Ni$_2$VP$_2$O$_9$ (I4cm, #108) was studied in PBE+U, where its lattice constant a equals 9.081 Å and its cell length c equals 8.780 Å. Within HSE06@PBE, GaAl2P3 (Imm2) is found to have a calculated VBM–CBM gap of 2.3 eV. wadsleyite (Mg$_2$SiO$_4$) (-0.5% [001] uniaxial strain) was studied in DFT-PBEsol, where its maximum first-shell Mg–neighbour separation r$_{max}$ equals 2.124 Å and its mean transverse strain ε$_{trans}$ equals 0.115 %. ordered CdS$_{0.8}$Se$_{0.2}$ (Imm2, #44) (-1.2% [001] uniaxial strain) was studied in DFT-PBEsol, where its lattice constant a equals 4.182 Å, its unit-cell edge length b equals 20.92 Å, its cell length c equals 5.808 Å, its density ρ equals 5.029 g/cc, its average nearest-neighbor distance ⟨d$_{NN}$⟩ equals 2.533 Å and its shortest Se nearest-neighbour distance equals 2.616 Å. Within PW91, Cs$_2$SrV$_4$O$_{12}$ (P4/mmm, #123) (+3% [001] uniaxial strain) is found to have an average electron effective mass of 2.35 mₑ. Within DFT-r2SCAN, HgZn$_5$Se$_6$ (Pm, #6) (-1% isotropic strain within the (001) plane) is found to have a lattice constant a of 6.977 Å, a unit-cell edge length b of 4.018 Å, a cell length c of 10.04 Å, a density ρ of 5.905 g/cc, an average nearest-neighbor distance ⟨d$_{NN}$⟩ of 2.458 Å and a shortest Hg nearest-neighbour distance of 2.621 Å. Within DFT-PBEsol, altaite (PbTe) (+2% biaxial strain in (001), no Poisson relaxation) is found to have an average nearest-neighbor distance ⟨d$_{NN}$⟩ of 3.222 Å, a shortest Te nearest-neighbour distance of 3.222 Å and a maximum first-shell Te–neighbour separation r$_{max}$ of 3.286 Å. ordered Hf$_{0.5}$Ti$_{0.5}$Si$_{0.5}$Ge$_{0.5}$ (Pmma, #51) was studied in DFT (LDA), where its density of states within about 0.4 eV of the Fermi energy equals 0.591 states/eV per atom. Within DFT-PBEsol, Mg2Cd4Se3Te3 (P3m1) (at 3 GPa) is found to have an average volume per atom of 29 A^3/atom. Within DFT-PBEsol, hexagonal La$_2$O$_3$ (P$\bar{3}$m1, #164) (-2.4% biaxial strain in (0001), no Poisson relaxation) is found to have a wavenumber of the lowest-lying optical phonon at the Brillouin zone centre (negative if imaginary) of 109.5 1/cm. Within PET-OMat-S (machine-learned potential), Li3As (Fm-3m) is found to have a Hill-averaged shear modulus G$_H$ of 29.95 GPa, a Young's modulus E in the Hill approximation of 71.41 GPa, a C11 of 54.47 GPa, a C12 of 30.72 GPa and a C44 of 54.61 GPa. wurtzite ZnO (P6$_3$mc, #186) (+1.6% [1$\bar{1}$00] uniaxial strain, lateral dimensions fixed) was studied in HSE06@PBE, where its calculated VBM–CBM gap equals 2.4 eV. In the lab, unstrained ZnO (P63mc) shows a band gap of 3.4 eV. Within DFT-r2SCAN, perovskite-type Mn$_4$C is found to have a calculated VBM–CBM gap of 0.0 eV. Hf$_3$BC$_2$ (I4/mmm, #139) was studied in PET-OMAD-S (machine-learned potential), where its average volume per atom equals 13 A^3/atom. Within DFT-PBE, ordered Co$_2$Hf$_{0.5}$Zr$_{0.5}$Si$_2$ (C2/m, #12) is found to have an average volume per atom of 14 A^3/atom. Within vdW-DF2, TiW$_4$Ru$_5$ (P4/mmm, #123) is found to have a calculated VBM–CBM gap of 0.0 eV. pyrite-type OsS$_2$ (Pa$\bar{3}$, #205) was studied in DFT-r2SCAN, where its average volume per atom equals 15 A^3/atom. Measurements on it find a volume of 14.79 Å³/atom (diffraction). Within DFT-r2SCAN, KYSn$_2$O$_6$ (Amm2, #38) (at 5 GPa) is found to have a calculated E$_g$ (direct) of 3.441 eV. Within DFT-PBE, Pb$_2$TiVO$_6$ (Pmm2, #25) is found to have a calculated VBM–CBM gap of 0.0 eV. Within DFT-PBE, Pd$_2$NiSi$_6$ (Immm, #71) is found to have a calculated VBM–CBM gap of 0.0 eV. RbAlO$_2$ (Fd$\bar{3}$m, #227) (+1.6% biaxial strain in (111), no Poisson relaxation) was studied in DFT-PBEsol, where its average electron effective mass equals 0.38 mₑ. ZrGeO4 (Cmmm) was studied in DFT-PBEsol, where its wavenumber of the lowest-lying optical phonon at the Brillouin zone centre (negative if imaginary) equals 122.7 1/cm. ordered Hg$_{0.5}$Cd$_{0.5}$Se$_{0.5}$Te$_{0.5}$ (R3m, #160) was studied in DFT (LDA) (remark: without LO-TO splitting), where its ω$_{max}$(Γ) equals 169 1/cm. A sheet of CoNbS4 (+1.5% uniaxial strain along a shortest lattice vector) was studied in PW91 (remark: doubtful: the gap is so narrow that the bands may be crossed or inverted), where its calculated E$_g$ (direct) equals 0.088 eV.